Lattice constant c: theory against experiment

anti-Ruddlesden-Popper Sr4P2O. Calculations give 16 Å with r²SCAN and 16.04 Å with GGA-PBE. In the lab it is 15.985 Å.

ThIrAl (P-62m). Calculations give 4.161 Å with r²SCAN. Experiment gives 4.142 Å (Fe2P type, along c).

CeIr3 (R-3m). Calculations give 26.44 Å with r²SCAN and 26.22 Å with GGA-PBEsol. Experiment gives 26.219 Å (rhombohedral PuNi3 type, hexagonal setting, diffraction), 26.213 Å (rhombohedral PuNi3-type, hexagonal setting, powder X-ray diffraction) and 26.22 Å (diffraction).

cristobalite-type BPO4. Calculations give 6.651 Å with HSE, 6.661 Å with r²SCAN, 6.713 Å with rVV10, 6.658 Å with PBE0, 6.691 Å with PBE+D3, 6.674 Å with GGA-PBEsol, 6.623 Å with DFT-LDA and 6.68 Å with AM05. In the lab it is 6.65 Å (low-cristobalite), 6.651 Å (tetragonal, hydrothermally grown), 6.645 Å (tetragonal) and 6.65 Å (tetragonal, ordered low-cristobalite superstructure, 293 K, powder X-ray diffraction with LaB6 standard).

RbNdO2 (R-3m). Calculations give 19.37 Å with GGA-PBEsol. Experiment gives 19.58 Å (diffraction).

La3AgSnS7 (P63). Calculations give 6.046 Å with r²SCAN and 6.036 Å with HSE. Measurements give 5.99 Å (hexagonal).

C4H12Cl2CoN20 (P4nc). Calculations give 8.731 Å with r²SCAN. Experiment gives 8.414 Å (153 K, diffraction).

Ti4C3Ge MAX phase. Calculations give 22.74 Å with r²SCAN. Experiment gives 22.85 Å.